First-principles data

PBE0@PBE run on SnK₂GeCl₆ (Pm) finished: theoretical energy gap = 4.67 eV
HSE06@PBE run on Ga₂Tl₂SeTe₃ (Cmmm) finished: theoretical energy gap = 0.93 eV
LDA (VWN) run on VTe2, sheet (remark: doubtful: the gap is so narrow that the bands may be crossed or inverted) finished: theoretical energy gap = 0.05 eV
LDA run on SnZnO₃ (C2/m), [001] axis strained uniaxially by +3% finished: theoretical energy gap = 0.96 eV; vs experiment: unstrained SnZnO3 (R-3): band gap 3.7 eV (powder, optical absorption)
SCAN run on Ni₂CoRu₂Si₁₀ (R3m), 4 GPa finished: theoretical energy gap = 0.00 eV
PBE0 run on α-NaOH (Cmcm), started as Cmcm finished: theoretical energy gap = 5.26 eV
RPBE run on ZrTiSi₂O₈ (I-4m2) finished: theoretical energy gap = 2.67 eV
HSE03 run on cubic perovskite TiSrO₃, 4 GPa finished: theoretical energy gap = 2.98 eV; vs experiment: TiSrO3 (Pm-3m) at ambient pressure: band gap 3.2 eV (298 K)
PBE0@PBE run on ordered WSe₁.₅Te₀.₅ (P3m1) finished: theoretical energy gap = 1.91 eV
PBE run on TaNb2ZrN4 (R3m) finished: theoretical energy gap = 0.00 eV
r2SCAN+SOC run on TaNb6N7 (R-3), at 9 GPa finished: theoretical energy gap = 0.00 eV
HSE06@PBE run on Zn8S5Se3 (P3m1), +1% biaxial strain in the (0001) plane finished: theoretical energy gap = 2.50 eV
r2SCAN run on Mn₂CrTe₃ (C2/m) finished: theoretical energy gap = 0.00 eV
WC run on GaSc₃O₆ (R3), using the In₃GaO₆ cell parameters finished: theoretical energy gap = 3.93 eV
LDA run on NiAg (P4/mmm) finished: theoretical energy gap = 0.00 eV
HSE06@PBE run on BeCd2PbSe4 (Pmm2) finished: theoretical energy gap = 1.36 eV
TPSS run on ZrNBr, ultrathin sheet, biaxially strained in plane by -2% finished: theoretical energy gap = 1.76 eV
PBE+D3(BJ) run on 1T-SnSe₂ (P-3m1) finished: theoretical energy gap = 0.33 eV; vs experiment: band gap 1.0 eV (n-type)
PBE run on Ir₂RuW (Pmm2), [001] axis strained uniaxially by -1% finished: theoretical energy gap = 0.00 eV
HSE06 run on Ga4Ge (R-3m) finished: theoretical energy gap = 0.49 eV
HSE06@PBE run on AlYO₃ (Imma) finished: theoretical energy gap = 6.30 eV
PBEsol run on HgLi₄GeO₄ (C2/m) finished: theoretical energy gap = 0.00 eV
GFN1-xTB (tight binding) run on AlB3N4 (Imm2) (remark: doubtful: it relaxed to a cell whose proportions differ from the given one's by over 8%) finished: theoretical energy gap = 0.66 eV
HSE06@PBE run on Si₂CO₆ (C2) finished: theoretical energy gap = 8.45 eV